{"formula": "Ni3Pt2Mo3Mn2", "sg": "P4/mmm, no. 123", "case": "+2% isotropic strain within the (110) plane", "xc": "vdW-DF-cx", "total magnetic moment per atom [μB/atom]": 0.74}
{"formula": "cubic perovskite FeBaO3", "case": "ε_[111] = +1.2%, uniaxial", "xc": "GGA-PBEsol", "total magnetic moment per atom [μB/atom]": 0.70, "experimental value": "unstrained FeBaO3 (cubic perovskite, Pm-3m): saturation moment per atom 0.7 μB (powder, in a saturating field, magnetisation)"}
{"formula": "Pb2Ir3Co3Ca4", "sg": "R-3m, no. 166", "case": "ε_biax = +3% in the (0001) plane, all other strains zero", "xc": "vdW-DF", "total magnetic moment per atom [μB/atom]": 0.33}
{"formula": "CuFeAs2O6", "sg": "R3, no. 146", "xc": "HLE17", "remark": "doubtful", "total magnetic moment per atom [μB/atom]": 0.30}
{"formula": "CoIrZrMg", "sg": "P-43m, no. 215", "xc": "GGA-PBEsol", "total magnetic moment per atom [μB/atom]": 0.10}
{"formula": "FeVMn4Ge2N2", "sg": "I422, no. 97", "xc": "TASK", "remark": "doubtful", "total magnetic moment per atom [μB/atom]": 1.26}
{"formula": "MnSi2 (manganese disilicide)", "sg": "Fm-3m, no. 225", "xc": "OFR2", "total magnetic moment per atom [μB/atom]": 0.63}
{"formula": "Zr2ZnFeO6", "sg": "R3, no. 146", "xc": "GGA-PBEsol", "total magnetic moment per atom [μB/atom]": 0.40}
{"formula": "Mn2IrCo3Ga2", "sg": "P-4m2", "xc": "rev-vdW-DF2", "total magnetic moment per atom [μB/atom]": 1.02}
{"formula": "Co3Fe3Mn", "sg": "Fmm2, no. 42", "case": "ε_[010] = +2.4%, uniaxial", "xc": "MS-B86bl", "total magnetic moment per atom [μB/atom]": 2.37}
{"formula": "HfTaTi2O8", "sg": "C2/m", "xc": "MGGAC", "total magnetic moment per atom [μB/atom]": 0.08}
{"formula": "Au2NpGe2", "sg": "I4/mmm, no. 139", "case": "ε_[100] = +0.75%, uniaxial", "xc": "LDA", "remark": "not the ground state", "total magnetic moment per atom [μB/atom]": 0.81}
{"formula": "Ni3PdPtMn5", "sg": "Amm2, no. 38", "xc": "HSE", "total magnetic moment per atom [μB/atom]": 2.38}
{"formula": "Fe2As2N3Br3", "sg": "P1, no. 1", "xc": "LDA", "total magnetic moment per atom [μB/atom]": 0.00}
{"formula": "Heusler TiCo2Al", "sg": "Fm-3m", "case": "+3% uniaxial strain along [001], other dimensions held", "xc": "LDA", "total magnetic moment per atom [μB/atom]": 0.07, "experimental value": "unstrained TiCo2Al (L2_1 Heusler, Fm-3m): saturation moment per atom 0.185 μB"}
{"formula": "Rb2UBr6", "sg": "Fm-3m", "xc": "PBEsol+SOC", "total magnetic moment per atom [μB/atom]": 0.18}
{"formula": "MnNi2Al", "sg": "P4/mmm", "xc": "GGA-PBEsol", "total magnetic moment per atom [μB/atom]": 1.05}
{"formula": "PtCo3Fe3Mn", "sg": "Pmm2, no. 25", "xc": "BEEF-vdW", "total magnetic moment per atom [μB/atom]": 2.09}
{"formula": "Heusler AlCo2Ta", "case": "-1% isotropic strain within the (110) plane", "xc": "GGA-PBEsol", "total magnetic moment per atom [μB/atom]": 0.48, "experimental value": "unstrained AlCo2Ta (Fm-3m): saturation moment per atom 0.375 μB"}
{"formula": "pyrochlore V2Lu2O7", "case": "ferromagnetic order", "xc": "GGA-PBEsol", "total magnetic moment per atom [μB/atom]": 0.18, "experimental value": "V2Lu2O7 (Fd-3m): net moment 0.176 μB/atom (at 5 K, by magnetisation measurements, on a polycrystal)"}
{"formula": "AuRuMn2Sb2", "sg": "P-4m2, no. 115", "case": "under uniaxial strain of +3% in the [110] direction, other dimensions fixed", "xc": "r²SCAN", "total magnetic moment per atom [μB/atom]": 1.31}
{"formula": "cubic perovskite NiTlF3", "sg": "Pm-3m, no. 221", "xc": "PBEsol+U", "total magnetic moment per atom [μB/atom]": 0.00, "experimental value": "NiTlF3 (6H, P63/mmc): saturation moment per atom 0.084 μB (77 K)"}
{"formula": "NaInMoF6", "sg": "P312", "case": "on the lattice of NaInTiF6", "xc": "TASK", "total magnetic moment per atom [μB/atom]": 0.22}
{"formula": "FeMoSrP2", "sg": "I-4m2, no. 119", "case": "up-up-down magnetic order", "xc": "mBEEF", "total magnetic moment per atom [μB/atom]": 0.17}
{"formula": "NiPd3Co4", "sg": "Immm, no. 71", "xc": "SCAN+rVV10", "total magnetic moment per atom [μB/atom]": 1.17}
{"formula": "RhFe4Cr", "sg": "F-43m, no. 216", "case": "+0.75% isotropic strain within the (001) plane", "xc": "r²SCAN", "total magnetic moment per atom [μB/atom]": 2.55}
{"formula": "ReWTe4", "sg": "P-3m1", "xc": "rev-vdW-DF2", "total magnetic moment per atom [μB/atom]": 0.11}
{"formula": "FeCo8", "sg": "I4/mmm", "case": "-1% uniaxial strain along [110]", "xc": "GGA-PBEsol", "total magnetic moment per atom [μB/atom]": 1.70}
{"formula": "rhombohedral MnLa2NiO6", "sg": "R-3, no. 148", "xc": "optPBE-vdW", "total magnetic moment per atom [μB/atom]": 0.50, "experimental value": "MnLa2NiO6 (double perovskite, P21/c): saturation moment per atom 0.496 μB (ceramic, low temperature)"}
{"formula": "Ti2Ta", "sg": "Fd-3m, no. 227", "xc": "r2SCAN+rVV10", "total magnetic moment per atom [μB/atom]": 0.69}
{"formula": "MnSe (manganese selenide)", "sg": "P63/mmc, no. 194", "case": "+−+− spin arrangement", "xc": "GGA-PBEsol", "total magnetic moment per atom [μB/atom]": 0.00}
{"formula": "VPd6Au2", "sg": "C2/m", "xc": "HSE", "total magnetic moment per atom [μB/atom]": 0.22}